Simulation summary

When C8H6N2O2S4 (P-1) (at 3 GPa) is calculated with HSE06+D3, the computed minimum vertical band gap is 1.638 eV and the orientationally averaged effective hole mass (harmonic average) is 0.566 m0.
When pyrochlore Ca2Ta2O7 (-1% uniaxial strain along [110]) is calculated with MVS, the electron effective mass is 0.72 m0.
We ran DFT (LDA) on Ga7P2As4Sb (R3m, #160) (remark: doubtful: it includes the strain energy of another functional's geometry) and found that its formation energy per atom is -0.30 eV per atom.
When Sr2HfNbSe6 (strontium hafnium niobium selenide) (P4/mmm, #123) is calculated with MACE-MPA-0 (machine-learned potential), the cell volume per atom is 27.2 Å³ per atom.
We ran MACE-MPA-0 (machine-learned potential) on MgCdZn2O4 (magnesium cadmium zinc oxide) (R3m, #160) (remark: without LO-TO splitting) and found that its highest-frequency Γ mode without LO–TO splitting is 560 1/cm.
When SrRhAg2F8 (strontium rhodium silver fluoride) (I-4m2, #119) (at 6 GPa) is calculated with PET-OMat-S (machine-learned potential), the cell volume per atom is 13.3 Å³ per atom.
We ran DFT-PBEsol on TaNbAsO7F (Amm2) and found that its formation energy per atom is -2.31 eV per atom.
When TaSe2 (tantalum selenide) (R-3m, #166) is calculated with rVV10, the elastic modulus C33 is 54.29 GPa, the elastic modulus C44 is 8.77 GPa and the Poisson's ratio from the Hill-averaged bulk and shear moduli is 0.269.
When murdochite-type Mg6MnO8 (+1% uniaxial strain along [001]) is calculated with BEEF-vdW, the highest spin moment of any atom is 2.819 μ_B, the energy relative to the unstrained structure is 0.562 meV/atom and the axial stress under uniaxial loading (tensile positive) is 1.980 GPa.
We ran evGW@r²SCAN on sulvanite-type Cu3TaS4 (P-43m) (remark: doubtful: the step to a band edge, which was taken from another method's bands, may not hold here) and found that its computed bandgap is 3.07 eV. Experiment gives it a band gap of 2.75 eV (powder, optical measurement).
When Ba6AlBiSb (P-6) is calculated with WC, the DOS near EF (about ±0.2 eV) is 0.998 states/eV per atom.
When Nb2Mo5W5 intermetallic (P2/c, #13) (+0.5% biaxial strain in the (001) plane) is calculated with HISS, the computed bandgap is 0.00 eV.
When BaV3O8 (barium vanadium oxide) (P2_1/m, #11) is calculated with DFT-PBEsol, the magnetization M is 0.08 μ_B/atom.
We ran r²SCANh on C7H5NO5 (P-1, #2) (-0.75% biaxial strain in the (001) plane) and found that its computed bandgap is 3.42 eV.
When UPd2Si2 (uranium palladium silicide) (I4/mmm, #139) is calculated with DFT-PBEsol, the DOS near EF (about ±0.4 eV) is 1.468 states/eV per atom and the highest spin moment of any atom is 1.919 μ_B. As measured, it has an ordered moment of 2.2 μB (for U, give or take 0.1, at 5 K, by neutron diffraction, on a single crystal).
We ran rev-vdW-DF2 on TaTi2S4Se2 (P3m1, #156) (on the lattice of TaHf2S4Se2) and found that its DOS near EF (about ±0.2 eV) is 0.760 states/eV per atom.
When Pb5SnZnSe7 (R3m) (at 6 GPa) is calculated with GFN1-xTB (tight binding), the cell volume per atom is 23.3 Å³ per atom.
When Y2CuAgSe4 (yttrium copper silver selenide) (Pm, #6) (-1.2% biaxial strain in the (001) plane) is calculated with DFT-HSE06, the computed bandgap is 2.23 eV.
When Sc2Pd4ZnIn intermetallic (R-3m, #166) is calculated with OFR2, the DOS near EF (about ±0.2 eV) is 0.527 states/eV per atom.
When SrMg2Pt (Cmcm) is calculated with DFT-r2SCAN, the optical reflectance for 589 nm light is 59.29 %, the n(589 nm) is 1.602, the absorption index k at 589 nm is 2.995, the n(193 nm) is 0.956 and the absorption index k at 193 nm is 1.272.
We ran AM05 on AgCu3Al6 (P3m1) and found that its DOS near EF (about ±0.2 eV) is 0.261 states/eV per atom.
We ran RPA@r²SCAN on KCl2 (C2/m) and found that its formation energy per atom is -1.50 eV per atom.
We ran DFT-r2SCAN on ferberite (FeWO4) (P2/c, #13) (+2.25% biaxial strain in the (001) plane, other dimensions held) and found that its optical reflectance for 589 nm light is 14.74 %, its n(589 nm) is 2.232, its absorption index k at 589 nm is 0.162, its n(193 nm) is 1.775 and its absorption index k at 193 nm is 1.130. In the lab, unstrained FeWO4 (ferberite, P2/c) shows a refractive index of 2.305 (single listed value for biaxial crystal).
We ran DFT-r2SCAN on AlBPSb (Pm, #6) (-1% biaxial strain in the (001) plane) and found that its optical reflectance for 589 nm light is 33.44 %, its n(589 nm) is 3.725, its absorption index k at 589 nm is 0.247, its n(193 nm) is 1.486 and its absorption index k at 193 nm is 2.865.